Computed values

trigonal InAl5As6 in No. 156
functional: DFT-PBEsol
lowest optical phonon at the zone centre (negative if imaginary): 35.30 cm⁻¹
mean lattice thermal conductivity at 300 K: 22.41 W/(m K)
lattice thermal conductivity across the c axis at 300 K: 27.95 W/(m K)
mean lattice thermal conductivity at 300 K with a single isotope of each element: 22.42 W/(m K)

famatinite-type Cu3AsSe4
functional: hybrid DFT (HSE06)
remark: doubtful
calculated band gap: 0.40 eV
observed: band gap = 0.88 eV (298 K)

tetragonal Sb3S2 in No. 139
functional: hybrid DFT (HSE06)
remark: doubtful: it includes the strain energy of another functional's geometry
formation energy: 0.24 eV per atom

Cs2TaOI4Br in I4mm
functional: r²SCAN+D3(BJ)-ATM
volume: 40.2 Å³ per atom

monoclinic KRbLi2Cd2O4 in No. 8
functional: MACE-MPA-0 (machine-learned potential)
shear modulus (Hill average): 25.59 GPa
Young's modulus (Hill average): 65.69 GPa
highest zone-centre vibration of the computed cell: 470.4 cm⁻¹
energy of mixing from RbLiCdO2 and KLiCdO2 in the P3m1 structure: 3.865 meV/atom
Poisson's ratio (Hill average): 0.283
longitudinal speed of sound in a polycrystal: 4.338 km/s

tetragonal CdInAlTe4 in No. 82
functional: DFT-PBEsol
elastic constant C13: 23.46 GPa
elastic constant C33: 39.46 GPa
elastic constant C44: 22.36 GPa
Poisson's ratio (Hill average): 0.273
longitudinal speed of sound in a polycrystal: 2.931 km/s
transverse speed of sound in a polycrystal: 1.638 km/s

orthorhombic Ti2Ag5Au in No. 65
functional: DFT (LDA)
remark: doubtful: it includes the strain energy of another functional's geometry
formation energy: 0.01 eV per atom

tetragonal MoPt2Ni in No. 123
functional: DFT (LDA)
density of states within about 0.2 eV of the Fermi level: 1.023 states/eV per atom
mean Fermi velocity: 4.061 10⁵ m/s

trigonal TaNi2As2 in No. 164, lattice parameters set to HfNi2As2 values
functional: DFT-PBEsol
density of states within about 0.2 eV of the Fermi level: 0.518 states/eV per atom
Drude plasma energy (mean over directions): 4.295 eV
Drude plasma energy (in the basal plane): 4.240 eV
Drude plasma energy (along c): 4.403 eV
resistivity times mean free path, ρλ (mean over directions): 12.71 10⁻¹⁶ Ω m²
resistivity times mean free path, ρλ (in the basal plane): 13.78 10⁻¹⁶ Ω m²

cubic NaCdIrH6 in No. 216, pressurized to 2.5 GPa
functional: hybrid DFT (HSE06)
lattice constant a: 6.867 Å
density: 6.844 g/cm³
mean distance to the nearest neighbour: 1.828 Å
shortest distance from Cd to its first shell of neighbours: 2.429 Å
longest distance from Cd to its first shell of neighbours: 2.429 Å
change in volume: -3.815 %

tetragonal MnFe2Ni in No. 139
functional: DFT (r2SCAN)
remark: doubtful: it relaxed to a cell whose proportions differ from the given one's by over 8%; without LO-TO splitting
highest zone-center phonon: 303 cm⁻¹

Zn5S4Te in I-4m2
functional: DFT (r2SCAN)
static dielectric constant: 9.2

Zr2ZnN in P63/mmc
functional: DFT-PBEsol
resistivity from phonons at 300 K (in the basal plane): 34.07 μΩ cm
resistivity from phonons at 300 K (along c): 69.37 μΩ cm
electron-phonon coupling constant λ: 0.624
electrons' mean free path at 300 K: 4.982 nm

TiAs2S6 in R3
functional: GW (G0W0@PBEsol)
calculated band gap: 2.48 eV

tetragonal La2Rh4NiPdB2 in No. 139, [001] axis strained uniaxially by +1.5%
functional: MACE-MPA-0 (machine-learned potential)
lowest optical phonon at the zone centre (negative if imaginary): 15.89 cm⁻¹

orthorhombic Si3CSn2 in No. 44, +1.5% biaxial strain in (100), no Poisson relaxation
functional: DFT-PBEsol
lowest optical phonon at the zone centre (negative if imaginary): 62.37 cm⁻¹

monoclinic SrTiF5 in No. 15
functional: DFT-PBEsol
shear modulus (Hill average): 24.21 GPa
Young's modulus (Hill average): 64.66 GPa
highest zone-centre vibration of the computed cell: 569.7 cm⁻¹
largest spin moment on one atom: 0.734 μB
Poisson's ratio (Hill average): 0.336
longitudinal speed of sound in a polycrystal: 5.402 km/s

monoclinic Ba4FeCoO6 in No. 12
functional: r²SCAN+rVV10
magnetic moment: 0.42 μB per atom

RbNaTiO3 in Cmcm
functional: MACE-MPA-0 (machine-learned potential)
volume: 15.5 Å³ per atom

rhombohedral In2Al3P4As in No. 160
functional: PET-OMat-S (machine-learned potential)
formation energy: -0.41 eV per atom

TaNbSi2C4 in P3m1, -4.5% biaxial strain in the (10-10) plane, other dimensions held
functional: optB88-vdW
calculated band gap: 0.00 eV

orthorhombic TlHBr in No. 71
functional: DFT (r2SCAN)
hole mass (harmonic mean over directions): 0.657 m_e

hexagonal Hf4AsC2S in No. 187
functional: HSE03
volume: 15.3 Å³ per atom

rhombohedral Li2TlSbBr6 in No. 148
functional: DD-r²SCANH
calculated band gap: 4.04 eV

fluorite-type CoSi2 in Fm-3m
functional: DFT (LDA)
volume: 12.2 Å³ per atom
observed: volume = 12.87 Å³/atom (diffraction)

tetragonal SrMgAg in No. 129
functional: DFT (r2SCAN)
formation energy: -0.22 eV per atom

zinc-blende GaAs in F-43m, -1% biaxial strain in the (110) plane
functional: SevenNet-0+D3(BJ) (machine-learned potential)
energy relative to the unstrained cell: 1.544 meV/atom
mean in-plane stress, positive in tension: -1.087 GPa

orthorhombic YAl2N3 in No. 44
functional: DFT-PBEsol
formation energy: -1.37 eV per atom

NbAsS in Immm, -1.5% uniaxial strain along [001]
functional: DFT-PBEsol
longest distance from S to its first shell of neighbours: 2.638 Å
mean transverse strain: 0.513 %

orthorhombic ruthenium aluminide in No. 67
functional: WC
volume: 13.9 Å³ per atom
observed: RuAl (Pm-3m): volume = 13.39 Å³/atom (diffraction)

rhombohedral hexabromodisilane in No. 148, pressurized to 2 GPa
functional: HSE06+D3
lowest optical phonon at the zone centre (negative if imaginary): 33.65 cm⁻¹

cubic CdAg5 in No. 216
functional: DFT (r2SCAN)
volume: 19.0 Å³ per atom